BaVO2(PO4) (P21/c): calculated and measured properties

Volume
- calculated, r²SCAN: 13.8 Å³/atom
- experiment: 13.70 Å³/atom (diffraction)